DFT results

Sn₅Th₂N₂ (I4/mmm)
functional: r2SCAN+rVV10
volume per atom: 24 A^3/atom

Cu₃BaS₃ (P6₃/mmc), nonmagnetic calculation
functional: r2SCAN+rVV10
volume per atom: 19 A^3/atom

TaInCd₂N₄ (I4̄)
functional: HSE06 hybrid DFT
volume per atom: 15 A^3/atom

PbLa2Ti4O12 (Amm2)
functional: HSE06 hybrid DFT
volume per atom: 12 A^3/atom

ZnAg₂GeTe₄ (Pc)
functional: HSE06+D3
volume per atom: 29 A^3/atom

Na4Ca2LaN2 (P-3m1)
functional: vdW-DF-cx
volume per atom: 28 A^3/atom

ZnCd₂BeAs₈ (P1̄)
functional: r2SCAN+rVV10
volume per atom: 24 A^3/atom

Si2(CN2)N2 (Cmc21)
functional: r2SCAN meta-GGA
volume per atom: 13 A^3/atom

Al₃PtLi₂O₆ (R3̄m)
functional: r2SCAN meta-GGA
volume per atom: 9 A^3/atom

Mg4MnTe4S (I-4)
functional: r2SCAN+rVV10
volume per atom: 30 A^3/atom

andalusite (Al₂SiO₅)
functional: r2SCAN meta-GGA
volume per atom: 11 A^3/atom
experiment: volume = 10.71 Å³/atom (295 K, diffraction)

MgAl8NO13F3 (P-1)
functional: r2SCAN+rVV10
volume per atom: 9 A^3/atom

Tc₃O₈ (Pmma)
functional: r2SCAN meta-GGA
volume per atom: 12 A^3/atom

Be₃I₄Br₂ (I4̄2d)
functional: HSE06+D3
volume per atom: 28 A^3/atom

Ta3N2 (R-3m)
functional: r2SCAN+rVV10
volume per atom: 12 A^3/atom

ZrSn2O6 (C2/m)
functional: r2SCAN meta-GGA
volume per atom: 13 A^3/atom

Be₅CdNa₃K₉F₂₄ (R3)
functional: r2SCAN+rVV10
volume per atom: 14 A^3/atom

AlSi₄C₄N (Pmc2₁)
functional: r2SCAN+rVV10
volume per atom: 10 A^3/atom

ZrNH (F4̄3m)
functional: r2SCAN meta-GGA
volume per atom: 10 A^3/atom

W₃TeO₁₂ (R3̄)
functional: r2SCAN+U
volume per atom: 13 A^3/atom

SbOF (P2₁/c)
functional: r2SCAN+rVV10
volume per atom: 16 A^3/atom
experiment: SbOF (Pnma): volume = 16.62 Å³/atom (diffraction)

VBeF₄ (Cmcm)
functional: r2SCAN+rVV10
volume per atom: 11 A^3/atom

Ca₃B₇C₁₃ (Pmm2)
functional: DFT (PBEsol)
volume per atom: 11 A^3/atom

SnZn₃ (Fm3̄m)
functional: r2SCAN meta-GGA
volume per atom: 18 A^3/atom

V₂MnK₂O₇ (P4̄2₁m)
functional: r2SCAN+U
volume per atom: 17 A^3/atom

In₄ZnAg (I422)
functional: r2SCAN meta-GGA
volume per atom: 22 A^3/atom

Ga₂Zn₅Cu₅Ni₃ (P4mm)
functional: r2SCAN meta-GGA
volume per atom: 12 A^3/atom

GeSe (R3̄m)
functional: r2SCAN+D4
volume per atom: 24 A^3/atom
experiment: GeSe (Pnma): volume = 22.91 Å³/atom (diffraction)

Pd₂SeI₂ (P4₁2₁2)
functional: r2SCAN meta-GGA
volume per atom: 35 A^3/atom

Bi₈Sn₂AuCo₉Zr₆Hf₄ (P4̄)
functional: r2SCAN meta-GGA
volume per atom: 20 A^3/atom

Be₇Pd₄Si (R3̄m)
functional: r2SCAN meta-GGA
volume per atom: 10 A^3/atom

TlBiS4 (Ibca)
functional: r2SCAN+rVV10
volume per atom: 24 A^3/atom